Computed values

| Compound | Symmetry | System | Method | Remark | Result | lab value |
|---|---|---|---|---|---|---|
| Mn2ZrCSi | #63 | ISPIN = 1 | mTASK | - | density of states within about 0.4 eV of the Fermi energy 0.715 states/eV per atom | - |
| CaGaSn | #194 | - | LDA | doubtful | density of states within about 0.4 eV of the Fermi energy 0.182 states/eV per atom | - |
| SiCoGe | Pnma | +2% uniaxial strain along [010], other dimensions held | N12 | - | density of states within about 0.4 eV of the Fermi energy 0.595 states/eV per atom; elastic strain energy 3.397 meV atom⁻¹; σ (uniaxial, tension positive) 4.131 GPa | - |
| In2B4N5P | P3m1 | - | rVV10 | doubtful | density of states within about 0.4 eV of the Fermi energy 0.243 states/eV per atom | - |
| Mn3Si2Te6 | #163 | at 3 GPa | r²SCAN | not the ground state | density of states within about 0.4 eV of the Fermi energy 0.410 states/eV per atom; spin polarization P close to the Fermi level 11.94 %; largest atomic spin magnetic moment 3.935 μ_B | Mn3Si2Te6 (P-31c) at ambient pressure: ordered moment = 4.55 μB (for Mn, neutron diffraction) |
| NiCu10Al3 | #156 | at 16 GPa | LAK | doubtful | density of states within about 0.4 eV of the Fermi energy 0.350 states/eV per atom | - |
| CaMoO3 | I4/mcm | - | HSE06 | - | density of states within about 0.4 eV of the Fermi energy 0.326 states/eV per atom | - |
| Hf3TiC2S2 | #164 | - | SCAN+rVV10 | - | density of states within about 0.4 eV of the Fermi energy 0.213 states/eV per atom | - |
| Lu6O3N2 | #12 | - | r2SCAN+SOC | - | density of states within about 0.4 eV of the Fermi energy 0.328 states/eV per atom | - |
| NiPt | #10 | - | HSE06 | - | density of states within about 0.4 eV of the Fermi energy 0.337 states/eV per atom; spin polarization P close to the Fermi level -19.71 %; largest atomic spin magnetic moment 1.281 μ_B | Ni0.5Pt0.5 (alloy, Fm-3m): ordered moment = 0.28 μB (for Ni, magnetic diffuse neutron scattering) |
| NbPdSi | #62 | -1% uniaxial deformation along [100] | HSE06 | - | density of states within about 0.4 eV of the Fermi energy 0.424 states/eV per atom; elastic strain energy 0.926 meV atom⁻¹; σ (uniaxial, tension positive) -2.000 GPa | - |
| SnSi4C | #156 | (0001) in-plane biaxial strain of -3% | v2-sregTM | - | density of states within about 0.4 eV of the Fermi energy 0.244 states/eV per atom | - |
| Sr2TiRuO6 | #123 | P4/mmm configuration, 67% heteroatomic pairs | r2SCAN+D3(BJ) | - | density of states within about 0.4 eV of the Fermi energy 0.362 states/eV per atom | - |
| Y5HfN6 | #12 | at 10 GPa | r²SCAN | - | density of states within about 0.4 eV of the Fermi energy 0.115 states/eV per atom | - |
| TiVSn2S8 | #164 | (0001) in-plane biaxial strain of -1.2% | rVV10 | - | density of states within about 0.4 eV of the Fermi energy 0.295 states/eV per atom; spin polarization P close to the Fermi level 59.57 %; largest atomic spin magnetic moment 1.106 μ_B; elastic strain energy 2.643 meV atom⁻¹; average in-plane normal stress (+ tensile, − compressive) -1.807 GPa | - |
| Ta4CrW3N4 | #107 | (001) in-plane biaxial strain of +3% | v2-sregTM | - | density of states within about 0.4 eV of the Fermi energy 0.337 states/eV per atom | - |